Formula	Symmetry	System	Method	Remark	Calculated band gap [eV]	observed
VCuCl2F	P2/m	-	HSE03	-	2.78	-
trigonal LaYbAl2O6	#164	on the lattice of YYbAl2O6	HSE06	4f levels left out	5.57	-
trigonal Ga4SeS3	#156	+1.6% biaxial strain in the (0001) plane	GW (G0W0@PBEsol)	-	1.87	-
trigonal arsenic trioxide	#164	-	HSE06@PBE	-	1.79	As2O3 (monoclinic, P21/c): band gap = 4.0 eV
trigonal YAl4BN6	#156	-	GW (G0W0@PBE)	-	3.81	-
2H-silicon carbide	-	at 5 GPa	GW (G0W0@PBE)	-	3.14	SiC (P63mc) at ambient pressure: band gap = 3.33 eV (optical)
trigonal potassium aluminum molybdate	#164	at 1.5 GPa	WC	-	3.77	-
thortveitite-type Mg2As2O7	C2/m	-2% biaxial strain in the (001) plane	PBE	-	3.14	-
orthorhombic SnSi2CGe2	#44	-	vdW-DF-cx	-	0.00	-
cubic perovskite rubidium lead iodide	-	-	PBE	-	1.47	-
cubic boron antimonide	#216	-	PBE+D3(BJ)	-	0.84	-
rhombohedral NaSbSe2	#166	-	PBEsol	-	0.59	NaSbSe2 (Fm-3m): band gap = 1.3 eV (298 K, approximate)
tetragonal IrAg2CuAl2	#115	at 4 GPa	PBEsol	-	0.00	-
trigonal WMo3S7Te	#156	+1% biaxial strain in the (0001) plane	PBE+D3(BJ)	-	0.23	-
rhombohedral Mg3Al2O6	#160	-0.8% biaxial strain in the (0001) plane	PBEsol	-	3.60	-
CaCdF4	P4/mmm	+1.6% biaxial strain in the (100) plane	GW (G0W0@PBEsol)	-	6.87	-